1. α-cristobalite O2Si: Boltzmann equation in r2SCAN off-diagonal fraction κ_OD/κ_L at 300 K (BTE, r2SCAN) 17.17 %, κ_L,max/κ_L,min (r2SCAN, 300 K) 1.05, lattice thermal conductivity along the least conductive direction at 300 K (r2SCAN) 4.50 W/(m K), mean phonon Γ/ω (r2SCAN, 300 K) 6.4 %, directionally averaged lattice thermal conductivity κ_L at 300 K from the r2SCAN phonon BTE 4.65 W/(m K) [experiment: thermal conductivity 6.15 W/(m K) (low cristobalite, 298 K)]
2. La2PdSe3 (space group Pnma): Boltzmann equation in r2SCAN+rVV10 off-diagonal fraction κ_OD/κ_L at 300 K (BTE, r2SCAN) 29.00 %, ratio of largest to smallest principal lattice thermal conductivity at 300 K from the phonon Boltzmann equation at the r²SCAN level 1.74, κ_lat along the lowest-conductivity axis (T = 300 K, BTE, r²SCAN) 0.59 W/(m K), mean ratio of phonon line width to phonon frequency at 300 K (DFT-BTE, r2SCAN) 5.10 %, directionally averaged lattice thermal conductivity κ_L at 300 K from the r2SCAN phonon BTE 0.73 W/(m K)
3. GeHg2Se4 (space group I-4): Boltzmann equation in r2SCAN+rVV10 off-diagonal fraction κ_OD/κ_L at 300 K (BTE, r2SCAN) 6.58 %, ratio of largest to smallest principal lattice thermal conductivity at 300 K from the phonon Boltzmann equation at the r²SCAN level 1.34, κ_lat along the lowest-conductivity axis (T = 300 K, BTE, r²SCAN) 0.89 W/(m K), mean ratio of phonon line width to phonon frequency at 300 K (DFT-BTE, r2SCAN) 3.71 %, directionally averaged lattice thermal conductivity κ_L at 300 K from the r2SCAN phonon BTE 1.09 W/(m K)
4. Hf6NO (space group R-3): Boltzmann equation in r2SCAN off-diagonal fraction κ_OD/κ_L at 300 K (BTE, r2SCAN) 0.35 %, mean ratio of phonon line width to phonon frequency at 300 K (DFT-BTE, r2SCAN) 0.35 %
5. Mg3N4W (space group Pmn2_1): Boltzmann equation in r2SCAN off-diagonal fraction κ_OD/κ_L at 300 K (BTE, r2SCAN) 1.00 %, ratio of largest to smallest principal lattice thermal conductivity at 300 K from the phonon Boltzmann equation at the r²SCAN level 1.32, κ_lat along the lowest-conductivity axis (T = 300 K, BTE, r²SCAN) 31.64 W/(m K), mean ratio of phonon line width to phonon frequency at 300 K (DFT-BTE, r2SCAN) 0.70 %, directionally averaged lattice thermal conductivity κ_L at 300 K from the r2SCAN phonon BTE 37.38 W/(m K), direction-averaged κ_L (r2SCAN, 300 K, 20 nm grains) 7 W/(m K)
6. B2MgO6Sn (space group R-3): Boltzmann equation in r2SCAN off-diagonal fraction κ_OD/κ_L at 300 K (BTE, r2SCAN) 1.57 %, ratio of largest to smallest principal lattice thermal conductivity at 300 K from the phonon Boltzmann equation at the r²SCAN level 1.45, κ_lat along the lowest-conductivity axis (T = 300 K, BTE, r²SCAN) 12.16 W/(m K), mean ratio of phonon line width to phonon frequency at 300 K (DFT-BTE, r2SCAN) 0.78 %, directionally averaged lattice thermal conductivity κ_L at 300 K from the r2SCAN phonon BTE 15.82 W/(m K), direction-averaged κ_L (r2SCAN, 300 K, 20 nm grains) 5.29 W/(m K)
7. Au2ThF8 (space group P-1): Boltzmann equation in r2SCAN+rVV10 off-diagonal fraction κ_OD/κ_L at 300 K (BTE, r2SCAN) 9.43 %, ratio of largest to smallest principal lattice thermal conductivity at 300 K from the phonon Boltzmann equation at the r²SCAN level 3.64, κ_lat along the lowest-conductivity axis (T = 300 K, BTE, r²SCAN) 1.19 W/(m K), mean ratio of phonon line width to phonon frequency at 300 K (DFT-BTE, r2SCAN) 3.48 %, average lattice thermal conductivity at 300 K (r2SCAN+rVV10) 2.53 W/(m K)
8. BrErMoO4 (space group P-1): Boltzmann equation in r2SCAN off-diagonal fraction κ_OD/κ_L at 300 K (BTE, r2SCAN) 22.98 %, ratio of largest to smallest principal lattice thermal conductivity at 300 K from the phonon Boltzmann equation at the r²SCAN level 1.69, κ_lat along the lowest-conductivity axis (T = 300 K, BTE, r²SCAN) 0.96 W/(m K), mean ratio of phonon line width to phonon frequency at 300 K (DFT-BTE, r2SCAN) 3.18 %, κ_l,avg at T = 300 K (r²SCAN) 1.28 W/(m K)
9. InTe (space group P6_3/mmc): Boltzmann equation in r2SCAN+rVV10 off-diagonal fraction κ_OD/κ_L at 300 K (BTE, r2SCAN) 0.48 %, ratio of largest to smallest principal lattice thermal conductivity at 300 K from the phonon Boltzmann equation at the r²SCAN level 5.87, κ_lat along the lowest-conductivity axis (T = 300 K, BTE, r²SCAN) 1.32 W/(m K), mean ratio of phonon line width to phonon frequency at 300 K (DFT-BTE, r2SCAN) 1.11 %, directionally averaged lattice thermal conductivity κ_L at 300 K from the r2SCAN phonon BTE 5.59 W/(m K) [experiment: InTe (I4/mcm): thermal conductivity 1 W/(m K) (300 K)]
10. ordered CuAlTe1.5S0.5 (space group C2): Boltzmann equation in r2SCAN off-diagonal fraction κ_OD/κ_L at 300 K (BTE, r2SCAN) 0.88 %, ratio of largest to smallest principal lattice thermal conductivity at 300 K from the phonon Boltzmann equation at the r²SCAN level 1.22, κ_lat along the lowest-conductivity axis (T = 300 K, BTE, r²SCAN) 6.27 W/(m K), mean ratio of phonon line width to phonon frequency at 300 K (DFT-BTE, r2SCAN) 1.94 %, κ_l,avg at T = 300 K (r²SCAN) 7 W/(m K)
11. CdSb2 (space group I4122): Boltzmann equation in r2SCAN+rVV10 off-diagonal fraction κ_OD/κ_L at 300 K (BTE, r2SCAN) 5.14 %, ratio of the largest to the smallest principal lattice thermal conductivity at 300 K in r2SCAN with van der Waals interactions 1.89, smallest principal value of the lattice thermal conductivity tensor at 300 K from r²SCAN with van der Waals interactions 1.34 W/(m K), mean relative phonon linewidth at 300 K (dispersion-corrected r2SCAN) 3.1 %, directionally averaged lattice thermal conductivity κ_L at 300 K from the r2SCAN phonon BTE 1.73 W/(m K)
12. ScSrTe4Y (space group P2/m): Boltzmann equation in r2SCAN off-diagonal fraction κ_OD/κ_L at 300 K (BTE, r2SCAN) 3.88 %, ratio of largest to smallest principal lattice thermal conductivity at 300 K from the phonon Boltzmann equation at the r²SCAN level 1.96, κ_lat along the lowest-conductivity axis (T = 300 K, BTE, r²SCAN) 1.69 W/(m K), mean ratio of phonon line width to phonon frequency at 300 K (DFT-BTE, r2SCAN) 1.74 %, κ_l,avg at T = 300 K (r²SCAN) 2.73 W/(m K)
13. BaO3Sr2 (space group P-3m1): Boltzmann equation in r2SCAN off-diagonal fraction κ_OD/κ_L at 300 K (BTE, r2SCAN) 6.23 %, ratio of largest to smallest principal lattice thermal conductivity at 300 K from the phonon Boltzmann equation at the r²SCAN level 1.02, lattice thermal conductivity along the least conductive direction at 300 K (r2SCAN) 4.15 W/(m K), mean ratio of phonon line width to phonon frequency at 300 K (DFT-BTE, r2SCAN) 3.80 %, directionally averaged lattice thermal conductivity κ_L at 300 K from the r2SCAN phonon BTE 4.21 W/(m K)
14. wurtzite CdSe (space group P6_3mc): Boltzmann equation in r2SCAN+rVV10 off-diagonal fraction κ_OD/κ_L at 300 K (BTE, r2SCAN) 1.17 %, ratio of the largest to the smallest principal lattice thermal conductivity at 300 K in r2SCAN with van der Waals interactions 1.12, smallest principal value of the lattice thermal conductivity tensor at 300 K from r²SCAN with van der Waals interactions 5.11 W/(m K), mean relative phonon linewidth at 300 K (dispersion-corrected r2SCAN) 2.7 %, directionally averaged lattice thermal conductivity κ_L at 300 K from the r2SCAN phonon BTE 5.32 W/(m K) [experiment: thermal conductivity 9 W/(m K) (300 K, approximate)]
15. Ca3CdO4 (space group Cmmm): Boltzmann equation in r2SCAN+rVV10 off-diagonal fraction κ_OD/κ_L at 300 K (BTE, r2SCAN) 3.72 %, ratio of largest to smallest principal lattice thermal conductivity at 300 K from the phonon Boltzmann equation at the r²SCAN level 1.29, κ_lat along the lowest-conductivity axis (T = 300 K, BTE, r²SCAN) 9.78 W/(m K), mean ratio of phonon line width to phonon frequency at 300 K (DFT-BTE, r2SCAN) 1.85 %, directionally averaged lattice thermal conductivity κ_L at 300 K from the r2SCAN phonon BTE 11.12 W/(m K)
16. Cu2SeSiTe2 (space group Cmc2_1): Boltzmann equation in r2SCAN off-diagonal fraction κ_OD/κ_L at 300 K (BTE, r2SCAN) 1.92 %, κ_L,max/κ_L,min (r2SCAN, 300 K) 1.06, lattice thermal conductivity along the least conductive direction at 300 K (r2SCAN) 4.84 W/(m K), mean phonon Γ/ω (r2SCAN, 300 K) 1.5 %, directionally averaged lattice thermal conductivity κ_L at 300 K from the r2SCAN phonon BTE 4.96 W/(m K)